formula	space group	system	observed	method	computed band gap [eV]
chalcopyrite AgGaSe2	-	under 4 GPa	AgGaSe2 (I-42d) at ambient pressure: band gap 1.76 eV (powder, room-temperature reflectance)	DFT (LDA)	0.31
tetragonal Ca5Al4Sn	P4/mmm	-	-	DFT-HSE06	0.00
tetragonal Mn3Pt12Cu	P4/mmm	-	-	DFT-HSE06	0.00
cubic Sr2CoPO6	Fm-3m	-	-	PBEsol+DMFT	3.08
trigonal ordered Hf0.2Zr0.8SeTe	P3m1	+1.5% uniaxial strain parallel to [1-100]	-	rev-vdW-DF2	0.00
monoclinic NbWMoTe6	Cm	-	-	optB88-vdW	0.00
tetragonal Pb4SnS4Te	I4mm	+0.5% uniaxial strain parallel to [100]	-	DFT-HSE06	0.85
monoclinic PbSi4O9	C2	-	-	DFT-HSE06	4.90
tetragonal Sr4CaZn	P4/mmm	biaxially strained by -2.4% in the (001) plane	-	WC	0.00
Ta2Mo5	I4/mmm	-	-	PBEsol+DMFT	0.00
orthorhombic WInO4	Cmmm	+2% uniaxial strain parallel to [010]	-	TPSS	0.00
tetragonal MgIn2	I4/mmm	-	-	DFT-HSE06	0.00